{"formula": "lead germanide PbGe9", "sg": "Imm2", "xc": "GGA-PBEsol", "mean atomic volume [Å³ per atom]": 24.5}
{"formula": "YBaCuFeO5", "sg": "P4mm", "xc": "CHGNet 0.3.0 (machine-learned potential)", "mean atomic volume [Å³ per atom]": 13.7}
{"formula": "fluorite-type strontium fluoride", "expt.": "volume = 16.26 Å³/atom (diffraction)", "xc": "rSCAN", "mean atomic volume [Å³ per atom]": 16.1}
{"formula": "ordered Ta0.4Nb0.6N", "sg": "P-6m2", "case": "+2.4% biaxial strain in the (0001) plane", "xc": "SevenNet-l3i5 (machine-learned potential)", "mean atomic volume [Å³ per atom]": 11.5}
{"formula": "Mg2PbSbBr3", "sg": "P4/mmm", "xc": "PET-OMat-S (machine-learned potential)", "mean atomic volume [Å³ per atom]": 30.8}
{"formula": "indium gallium aluminum antimonide In2GaAlSb4", "sg": "Pmm2", "case": "-3% uniaxial strain along [010]", "xc": "GGA-PBEsol", "mean atomic volume [Å³ per atom]": 31.3}
{"formula": "skutterudite iridium triantimonide", "case": "-1.6% uniaxial strain along [111]", "expt.": "unstrained IrSb3 (Im-3): volume = 24.73 Å³/atom (diffraction)", "xc": "GGA-PBEsol", "mean atomic volume [Å³ per atom]": 24.8}
{"formula": "ordered CdSe0.5S0.5", "sg": "P-4m2", "xc": "r2SCAN+rVV10", "mean atomic volume [Å³ per atom]": 26.8}
{"formula": "Sc3Al intermetallic", "sg": "P6_3/mmc", "xc": "PET-OMAD-S (machine-learned potential)", "mean atomic volume [Å³ per atom]": 21.0}
{"formula": "WMo2VSe8", "sg": "Pmm2", "xc": "rev-vdW-DF2", "mean atomic volume [Å³ per atom]": 20.3}
{"formula": "Fe2Ni5 intermetallic", "sg": "R-3m", "case": "+0.75% biaxial strain in the (11-20) plane", "xc": "MACE-MPA-0 (machine-learned potential)", "mean atomic volume [Å³ per atom]": 11.4}
{"formula": "Pt4GeSi3", "sg": "Pm", "xc": "GGA-PBE", "mean atomic volume [Å³ per atom]": 15.8}
{"formula": "W4Mo2Ir3Ag3 intermetallic", "sg": "Pm", "case": "-3% biaxial strain in the (001) plane", "xc": "PET-OMAD-S (machine-learned potential)", "mean atomic volume [Å³ per atom]": 14.8}
{"formula": "WMo2Pt6", "sg": "C2/m", "case": "-2.4% uniaxial strain along [001]", "xc": "EAM (force field)", "mean atomic volume [Å³ per atom]": 15.5}
{"formula": "ordered Ge0.75Si0.25", "sg": "P3m1", "case": "+0.75% biaxial strain in the (0001) plane", "xc": "Tersoff (force field)", "mean atomic volume [Å³ per atom]": 22.2}
{"formula": "tantalum vanadium molybdenum selenide TaV2MoSe6", "sg": "R3", "xc": "LDA", "remark": "doubtful", "mean atomic volume [Å³ per atom]": 19.1}
{"formula": "MoIr intermetallic", "sg": "R-3m", "case": "+4.5% biaxial strain in the (0001) plane", "expt.": "unstrained MoIr (Pmma): volume = 14.64 Å³/atom (diffraction)", "xc": "r²SCAN", "mean atomic volume [Å³ per atom]": 15.8}
{"formula": "FeIrNi2 intermetallic", "sg": "Pmm2", "xc": "MACE-MPA-0 (machine-learned potential)", "mean atomic volume [Å³ per atom]": 12.2}
{"formula": "fersmite (calcium metaniobate)", "case": "+0.75% biaxial strain in the (001) plane", "expt.": "unstrained CaNb2O6 (Pbcn): volume = 12.41 Å³/atom (diffraction)", "xc": "PET-MAD-S 1.6+D3(BJ) (machine-learned potential)", "mean atomic volume [Å³ per atom]": 12.5}
{"formula": "tin rhenium selenide SnReSe4", "sg": "P-6m2", "case": "+0.8% biaxial strain in the (0001) plane", "xc": "rev-vdW-DF2", "mean atomic volume [Å³ per atom]": 23.2}
{"formula": "W3Ag", "sg": "P2/m", "xc": "r²SCAN", "mean atomic volume [Å³ per atom]": 16.1}
{"formula": "Na3HI2", "sg": "P4/mmm", "xc": "LDA", "mean atomic volume [Å³ per atom]": 29.5}
{"formula": "B2 MgAg", "sg": "Pm-3m", "expt.": "volume = 16.85 Å³/atom (diffraction)", "xc": "CHGNet 0.3.0 (machine-learned potential)", "mean atomic volume [Å³ per atom]": 18.6}
{"formula": "SbOBr3", "sg": "C2/m", "xc": "r2SCAN+D3(BJ)", "mean atomic volume [Å³ per atom]": 25.2}